Computed values

niobium ruthenium platinum silicide Nb2RuPt3Si4 in P-4m2, tetragonal, at 15 GPa by DFT-PBEsol => volume 14.3 Å³/atom
D022 niobium trialuminide in I4/mmm, tetragonal by DFT-r2SCAN => density 4.593 g/cm³, avg. NN distance r_NN 2.708 Å, cell length a 3.830 Å, c-axis lattice parameter 8.568 Å, smallest separation between any aluminum atom and another atom 2.708 Å; vs observed: a = 3.848, c = 8.615 Å (tetragonal); NbAl3 (DO22, I4/mmm): density 4.5 g/cm³ (approximate)
Co-Al-Sn compound Co5Al4Sn in P4/mmm, tetragonal by PBEsol+DMFT => calculated bandgap 0.00 eV
strontium copper oxide SrCu2O2 in I41/amd, tetragonal by DFT-HSE06 => cell length a 5.511 Å, c-axis lattice parameter 9.835 Å, density 5.486 g/cm³, avg. NN distance r_NN 1.968 Å, minimum first-shell distance around O 1.846 Å, longest O bond length in the first coordination shell 1.846 Å; vs observed: a = 5.48, c = 9.82 Å, density 5.51 g/cm³ (single crystal, direct density measurement)
copper sulfide Cu4S3 in I41/amd, tetragonal by DFT-r2SCAN => reflectance (589 nm) 29.45 %, real part of the complex refractive index at 589 nm 2.004, Im(ñ) at 589 nm 1.529, real part of the complex refractive index at 193 nm 1.623, Im(ñ) at 193 nm 0.985
LaTiNO2 in I212121, orthorhombic, +3% biaxial strain in the (001) plane by DFT-r2SCAN => cell length a 5.784 Å, b 5.800 Å, c-axis lattice parameter 7.639 Å, density 6.033 g/cm³, avg. NN distance r_NN 2.117 Å, minimum first-shell distance around N 1.972 Å
gold bismuth fluoride AuBiF6 in Fm-3m, cubic by DFT (LDA) (remark: without LO-TO splitting) => highest phonon wavenumber at q = 0 (without LO–TO splitting) 489 cm-1
FeMoO4Cl in P4/nmm, tetragonal by rVV10 => cell length a 6.723 Å, c-axis lattice parameter 5.340 Å, density 3.457 g/cm³, avg. NN distance r_NN 1.874 Å; vs observed: a = 6.685, c = 5.089 Å (diffraction)
sodium gold titanium telluride NaAu3TiTe4 in P-43m, cubic by DFT-HSE06 => calculated bandgap 1.42 eV
indium gold aluminum germanide In3AuAl3Ge2 in P-62m, hexagonal by MS-PBEl (remark: doubtful) => DOS within ~0.2 eV of E_F 0.351 states/eV per atom
tin lead silicide Sn2Pb3Si3 in Amm2, orthorhombic by DFT-PBEsol => volume 30.9 Å³/atom
KPtH3 in P63/mmc by DFT-r2SCAN => volume 14.8 Å³/atom
PdAuSn in F-43m by DFT-r2SCAN => Im(ñ) at 589 nm 2.915, Im(ñ) at 193 nm 1.601
Mn-Fe-Pd-Pt compound MnFe4PdPt2 in Pmmm, orthorhombic, on the lattice of MnFe4PdNi2 by DFT-PBEsol (remark: doubtful) => net magnetic moment μ 0.91 Bohr magnetons per atom
platinum nickel palladium silicide Pt3Ni3PdSi2 in I-4m2, tetragonal, at 6 GPa by SevenNet-0 (machine-learned potential) => volume 14.6 Å³/atom
Y2Co3RuGe4 in P-4m2 by DFT-PBEsol (remark: doubtful) => net magnetic moment μ 0.06 Bohr magnetons per atom